According to DFT (PBEsol), Al(Zn) in MgZnO2 (magnesium zinc oxide) [R-3m, #166] (1 out of 7) has a lattice constant a of 3.019 Å, a lattice constant c of 14.65 Å, a mean distance from the doped site to its 6 nearest neighbours of 1.989 Å and a change in volume per atom of 1.026 %. According to DFT-LDA, Li4Zn4AsP3 [P-43m, #215] has a lattice constant a of 5.656 Å. At the r2SCAN meta-GGA level, face-centered cubic cobalt shows a lattice constant a of 3.514 Å. In experiments on it, a = 3.544 Å (diffraction). According to PBE+D3(BJ), CaBiS2F [P4/nmm, #129] has a lattice constant a of 3.925 Å, a lattice constant c of 13.74 Å, a density of 5.211 g/cm³, a mean distance to the nearest neighbour of 2.510 Å and a mean spacing of the layers of 13.74 Å. According to PBE+D3(BJ), S(Te) in Hf3Se4Te2 [P-3m1, #164] (1 out of 8) has a lattice constant a of 3.742 Å, a lattice constant c of 18.83 Å, a mean distance from the doped site to its 3 nearest neighbours of 2.510 Å and a change in volume per atom of -0.793 %. At the rev-vdW-DF2 level, As(Se) (next to 3 W) in TaWSe4 (tantalum tungsten selenide) [P-6m2, #187] (biaxial ε∥ = +0.5% on (0001), 25% As) shows a lattice constant a of 3.380 Å, a lattice constant c of 12.23 Å, a mean distance from the doped site to its 3 nearest neighbours of 2.532 Å and a change in volume per atom of -5.256 %. According to r2SCAN meta-GGA, Ti4AlC2As [P-6m2, #187] has a lattice constant a of 3.125 Å and a lattice constant c of 12.88 Å. At the PBE+D3(BJ) level, Ga(W) in hexagonal tungsten disulfide (biaxial ε∥ = +4.5% on (0001), doping level 1/8) shows a lattice constant a of 3.296 Å, a lattice constant c of 11.88 Å, a mean distance from the doped site to its 6 nearest neighbours of 2.483 Å and a change in volume per atom of -0.649 %.